MgZnGa4O8 in F-43m, No. 216 by PBE → hole effective mass (harmonic mean over directions) 2.362 m_e
ordered In0.5Ga0.5N in P3m1, No. 156, uniaxial strain ∥ [11-20]: -3% by PBEsol → a-axis length 3.356 Å, lattice parameter c 5.531 Å, mass per unit volume 6.682 g/cm^3, mean nearest-neighbour distance 1.983 Å, minimum first-shell distance around In 2.094 Å, d_max from In to its first coordination shell 2.166 Å
tetragonal perovskite BTO, (001) in-plane biaxial strain of +1.5% by PET-MAD-S 1.6 (machine-learned potential) → V/N 13.1 Å³/atom; vs expt.: unstrained BaTiO3 (P4mm): volume = 12.86 Å³/atom (diffraction)
ZrW3Si4 in Pmm2, +3% shear strain between [001] and [010] by rSCAN → density of electronic states g(E) within roughly 0.2 eV on either side of the Fermi level 0.385 states/eV per atom
Ge2BiGaTe5 in P3m1, No. 156, uniaxial strain ∥ [1-100]: +3% by r2SCAN+rVV10 (remark: doubtful: the cells may differ in a second way, such as a distortion that only some of them made, so their differences needn't come from the stated change) → density of electronic states g(E) within roughly 0.2 eV on either side of the Fermi level 0.293 states/eV per atom, elastic strain energy -0.807 meV/atom
ordered Sn1.5Ge1.5N4 in R-3m, No. 166 by HSE06 → theoretical bandgap 1.40 eV
SnGeSe2 in R3m by PBE → wavenumber of the lowest-lying optical phonon at the Brillouin zone centre (negative if imaginary) 56.23 cm^-1
Ta3WC4 in C2/m, No. 12, 46% unlike-species pairs, C2/m ordering by SevenNet-l3i5 (machine-learned potential) → formation energy per atom -0.41 eV/atom
In2Al3P2As3 in R3m, No. 160 by optB88-vdW → V/N 24.8 Å³/atom
KRbGe2O3 in R-3m, No. 166 by LDA → electron effective mass m* 0.30 m_e
ordered SnS0.5Se0.5 in Pmn2_1, No. 31, 4 GPa by LDA → wavenumber of the lowest-lying optical phonon at the Brillouin zone centre (negative if imaginary) 39.28 cm^-1
Ge3Si3N8 in C2, -1.5% biaxial strain in the (001) plane by PBEsol → elastic strain energy 7.443 meV/atom, mean in-plane normal stress in the tension-positive convention -7.571 GPa
tetragonal zirconium dioxide, (001) in-plane biaxial strain of -1% by vdW-DF-cx → V/N 11.0 Å³/atom; vs expt.: unstrained ZrO2 (P42/nmc): volume = 11.16 Å³/atom (diffraction)
SnMoSe4 in P2/m, No. 10 by r2SCAN (remark: doubtful: it includes the strain energy of another functional's geometry) → formation energy per atom -0.37 eV/atom
Ga3PAsSb in Imm2, No. 44, keeping the Al3PAsSb lattice by r2SCAN → mean nearest-neighbour distance 2.473 Å, average nearest-neighbor distance at the 4-coordinate Ga site 2.503 Å
Sn3Ge2C in Imm2, No. 44 by PET-OMat-S (machine-learned potential) → formation energy per atom 0.38 eV/atom
ordered Cd0.5Zn0.5S in P3m1, No. 156, (0001) in-plane biaxial strain of -3% by r2SCAN → elastic strain energy 14.97 meV/atom, mean in-plane normal stress in the tension-positive convention -3.685 GPa
GeZn2PSb in P4mm, No. 99, 6 GPa by MACE-MPA-0 (machine-learned potential) → V/N 20.1 Å³/atom
Sr2TiMnO6 in P4/mmm, No. 123, uniaxial strain ∥ [100]: +2% by LAK (remark: not the ground state) → largest local magnetic moment (spin contribution) 2.723 μ_B
Na2HgGeO4 in Pmm2, No. 25, 4.5 GPa by PBE → V/N 12.0 Å³/atom
KLaSiS4 in P21/m, -1.2% biaxial strain in the (001) plane by r2SCAN → a-axis length 6.532 Å, unit-cell parameter b 6.538 Å, lattice parameter c 8.783 Å, mass per unit volume 3.098 g/cm^3, mean nearest-neighbour distance 2.387 Å, minimum first-shell distance around Si 2.094 Å; vs expt.: unstrained KLaSiS4 (monoclinic): density = 3.127 g/cm³ (single crystal, from X-ray cell)
FeRhGe in P-62m, +2.25% shear strain between [11-20] and [1-100] by LAK → net magnetic moment μ 1.02 μ_B/atom
CaPbSn2O6 in Pmm2, No. 25, 2.5 GPa by PBE → a-axis length 4.060 Å, unit-cell parameter b 8.146 Å, lattice parameter c 4.157 Å, mass per unit volume 7.013 g/cm^3, mean nearest-neighbour distance 2.129 Å, average nearest-neighbor distance at the 6-coordinate Sn site 2.061 Å
Ga2AlSb3 in I-4m2, No. 119 by AM05 → V/N 29.0 Å³/atom
KBi5V4O18 in Cm, No. 8 by PBE+U → formation energy per atom -2.06 eV/atom
YAl4N5 in I4/m, No. 87 by PBEsol → V/N 9.7 Å³/atom
Li6TeO6 in R-3, +2.4% biaxial strain in the (0001) plane by PBE → electron effective mass m* 0.72 m_e
ordered Sc0.5Ga0.5N in Imma, No. 74 by revPBE (remark: doubtful: it includes the strain energy of another functional's geometry) → energy relative to the R-3m ordering 19.17 meV/atom
Ir3Ni5Ge2Si6 in Pm, +2% biaxial strain in the (001) plane by PET-OMat-S (machine-learned potential) → V/N 13.8 Å³/atom
Li2CuS2 in P-4m2, P-4m2 order with 100% unlike pairs by PBE+D3(BJ) (remark: doubtful: it includes the strain energy of another functional's geometry) → energy measured from that of the P-4m2 ordering with an unlike-pair fraction of 67% 52.35 meV/atom
Au4Ag in C2/m, No. 12, uniaxial strain ∥ [010]: +0.5% by PBEsol → a-axis length 9.527 Å, unit-cell parameter b 2.901 Å, lattice parameter c 7.038 Å, mass per unit volume 17.59 g/cm^3, mean nearest-neighbour distance 2.862 Å, minimum first-shell distance around Au 2.860 Å
alane in R-3c, No. 167, uniaxial strain ∥ [0001]: -2% by PET-OMAD-S (machine-learned potential) → V/N 8.0 Å³/atom; vs expt.: unstrained AlH3 (Pnnm): volume = 9.52 Å³/atom (293 K, diffraction)